First-principles data

HSE06 predicts that a substitutional Pb impurity at the Ag site in wurtz-stannite Ag2CdSnS4 (sublattice concentration 1/8) has a calculated widest gap near the Fermi level of 1.451 eV and a calculated gap between filled and empty levels of 0.000 eV.

BLYP predicts that the (11-20) surface of BaTa2O6 in P-31m (8.0 Å film) has an ionization energy of 7.03 eV.

AM05 predicts that neutral Sn on the Pb site (site 2 of 2) in Pb2CdSnTe4 in P4mm, #99 (relative to the pure elements, supercell of 32 atoms) (remark: doubtful: it includes the strain energy of another functional's geometry) has a formation energy of 0.19 eV.

PBEsol gives Mn2Ge (001) in I4/mmm, #139 (18.4 Å thin film) a work function of 4.33 eV.

PBEsol gives a neutral Ga vacancy (site 2 of 3) in In4Ga3AlP8 in Pm, #6 (32-site supercell) (remark: doubtful) a calculated widest gap near the Fermi level of 0.685 eV.

PBEsol predicts that BiIn3S6 in P21/m has an electron effective mass of 0.38 electron masses.

PBEsol+D3 predicts that a free-standing 2D crystal of Bi2In2Sb2Te9 in Cm, #8 (layer count 1) has a calculated smallest direct gap of 0.343 eV.

r2SCAN predicts that a substitutional In impurity at the Sn site (site 1 of 4) in Sn2Si3 in Cm, #8 (sublattice concentration 1/12) has a substitution energy of 0.17 eV.

PBEsol predicts that the neutral La self-interstitial in MgLa14Bi in P4/mmm, #123 (32-site supercell) has a density of states within about 0.4 eV of the Fermi level of 1.279 states/eV per atom.

HISS predicts that a neutral O interstitial defect in Mo3VS6Se2 in P3m1, #156 (36-site supercell) (remark: doubtful: the cells may differ in a second way, such as a distortion that only some of them made, so their differences needn't come from the stated change) has a net spin moment of the cell of 3.128 μB and a largest spin moment on one atom of 1.205 μB.

optPBE-vdW predicts that Hf2IrSi2 in P4/mbm (remark: doubtful: it includes the strain energy of another functional's geometry) has a formation energy of -0.91 eV per atom.

HSE03 gives a slab cut parallel to the (110) plane of Ba2MgAu (~8 Å thick, indexed on the ordered crystal's axes, outermost Au replaced by Ni) a calculated band gap of 0.00 eV.

vdW-DF-C09 gives Sr4Pd8BiSb3 in Fmm2, #42 a density of states within about 0.4 eV of the Fermi level of 0.443 states/eV per atom.

LDA gives a neutral Mg-on-Zr antisite in Mg2Zr3Pd3 in P63/mcm (32-atom cell, from the pure elements) (remark: doubtful: it includes the strain energy of another functional's geometry) a formation energy of 0.12 eV.

SOGGA gives ZrTa2Si2 in P4/mbm, #127 (remark: doubtful: it includes the strain energy of another functional's geometry) a formation energy of -0.76 eV per atom.

PBE0+SOC predicts that a neutral Ar interstitial in PbSn5Se6 in C2/m (36-atom cell) has a calculated widest gap near the Fermi level of 0.867 eV and a calculated gap between filled and empty levels of 0.867 eV.

HISS predicts that a neutral Mo vacancy in LiYMo3O8 in P3m1, #156 (26-site supercell) has a calculated widest gap near the Fermi level of 2.166 eV and a calculated gap between filled and empty levels of 2.166 eV.

r2SCAN+rVV10 predicts that a substitutional Fe impurity at the Co site (site 1 of 2) in Ta2Ru3Co3 in Pmm2, #25 (sublattice concentration 1/12) has a spin polarisation near the Fermi level of -37.21 % and a largest spin moment on one atom of 2.526 μB.

LDA gives TiPt2Cu (110) in P4/mmm, #123 (4.6 Å thin film) a calculated band gap of 0.00 eV.

LDA predicts that Fe3Se4 in R-3, #148 has a density of states within about 0.4 eV of the Fermi level of 0.734 states/eV per atom, a spin polarisation near the Fermi level of 14.78 % and a largest spin moment on one atom of 1.354 μB. As measured, Fe3Se4 (C2/m) has an ordered moment of 2.89 μB (for Fe, on one of the two iron sites, at 4.2 K, by neutron diffraction).

HSE06 predicts that YScAlN3 in Cm, #8 has a mean distance from Sc to its 6 nearest neighbours of 2.274 Å and a mean distance from Y to its 6 nearest neighbours of 2.340 Å.

HSE06 gives a neutral Ag vacancy in AgC2N2H4S in P-1, #2 (60-site supercell) a calculated widest gap near the Fermi level of 4.311 eV and a calculated gap between filled and empty levels of 0.000 eV.

PBEsol predicts that a substitutional As impurity at the O site in KZn2BO3Br2 in R32, #155 (sublattice concentration 1/12) has a substitution energy of 5.81 eV.

HSE06 predicts that In4GeSb2S in Fmm2, #42 has a calculated band gap of 0.22 eV.

HSE06 predicts that a neutral Ni-on-Ga antisite (12-fold site) in YNi4Ga6 in P-6m2 (33-atom cell, from the pure elements) (remark: doubtful: it includes the strain energy of another functional's geometry) has a formation energy of 0.75 eV.

HISS gives Au2AgAl (110) in P4/mmm, #123 (4.4 Å thin film) a work function of 4.46 eV.

PBEsol predicts that Sc2ZrGaN in P4/mmm, #123 has a density of states within about 0.4 eV of the Fermi level of 0.494 states/eV per atom.

HSE06 predicts that Au3Ag2Sn2 in C2/m, #12 (remark: doubtful: it includes the strain energy of another functional's geometry) has a formation energy of -0.03 eV per atom.

HSE06 gives a substitutional Au impurity at the Cd site (site 3 of 4) in Cd4Zn2S3Te3 in P1, #1 (sublattice concentration 1/8) a calculated widest gap near the Fermi level of 0.797 eV and a calculated gap between filled and empty levels of 0.000 eV.

r2SCAN gives a substitutional In impurity at the Ca site in double perovskite Ca2CoTeO6 (sublattice concentration 1/8) a net spin moment of the cell of 11.07 μB and a largest spin moment on one atom of 2.559 μB.

r2SCAN predicts that neutral Sc on the Pt site (site 3 of 3) in Sc2Pt4AlSi3 in P-4m2, #115 (40-site supercell) has a mean outward shift of the defect site's first shell of neighbours of 0.237 Å and a largest shift of a host atom of 0.677 Å.

PET-OMat-S (machine-learned potential) predicts that a substitutional Bi impurity at the Se site (site 2 of 2) in SeO2 in Pmc2_1, #26 (sublattice concentration 1/8) (remark: doubtful: it includes the strain energy of another functional's geometry) has a substitution energy of -0.24 eV.